Simulation summary

Al in Fm-3m, -1% uniaxial strain along [001]
functional: DFT-PBE
volume: 16.4 Å3/atom
observed: unstrained Al (Fm-3m): volume = 16.60 Å³/atom (diffraction)

ScAlN2 in R3m, -0.8% uniaxial strain along [1-100]
functional: DFT-PBEsol
volume: 12.3 Å3/atom

tetragonal diplatinum silicide, at 8 GPa
functional: DFT-PBEsol
change in cell volume: -3.184 %

ordered Si₀.₅Sn₀.₅ in P6₃mc, +1.5% biaxial strain in the (0001) plane
functional: PET-OMAD-S (machine-learned potential)
volume: 27.5 Å3/atom

NbRu₂Al in P4/mmm
functional: SevenNet-0 (machine-learned potential)
G_VRH: 50.27 GPa
modulus of elasticity (Hill average): 140.2 GPa
elastic constant C11: 276.4 GPa
elastic constant C12: 183.5 GPa
elastic constant C13: 197.0 GPa
elastic constant C33: 284.2 GPa

ZrNbC₂ in P4/nmm, 2 + 2 superlattice
functional: DFT-PBEsol
bulk elastic modulus: 275 GPa

ScAgS₂ in P3m1
functional: DFT-PBEsol
directionally averaged hole effective mass (harmonic mean): 0.436 m0
G_VRH: 21.64 GPa
modulus of elasticity (Hill average): 59.57 GPa
elastic constant C11: 115.0 GPa
elastic constant C12: 53.78 GPa

AuAg₂Sb in P3̄m1
functional: PET-MAD-S 1.6 (machine-learned potential)
elastic constant C44: 8.06 GPa
isotropic Poisson ratio (VRH): 0.448
polycrystalline longitudinal sound velocity: 2.957 km/s
polycrystalline shear wave velocity: 0.911 km/s
Debye temperature ΘD from the average sound velocity: 113.8 K

T2-MgAl2C2 in P-3m1
functional: hybrid DFT (HSE06)
calculated direct gap Eg,dir: 3.986 eV

NbSiC₂ in P4̄m2
functional: PET-OMAD-S (machine-learned potential)
G_VRH: 65.12 GPa
modulus of elasticity (Hill average): 176.1 GPa
elastic constant C11: 327.3 GPa
elastic constant C12: 94.53 GPa
elastic constant C13: 158.5 GPa
elastic constant C33: 316.3 GPa

chalcopyrite CuTlSe₂
functional: DFT-PBEsol
bulk elastic modulus: 56 GPa

B₃P₂Sb in Imm2
functional: PET-OMat-S (machine-learned potential)
orientation-averaged phonon thermal conductivity at 300 K: 128.3 W m⁻¹ K⁻¹
average κL at 300 K (isotopically pure): 142.1 W m⁻¹ K⁻¹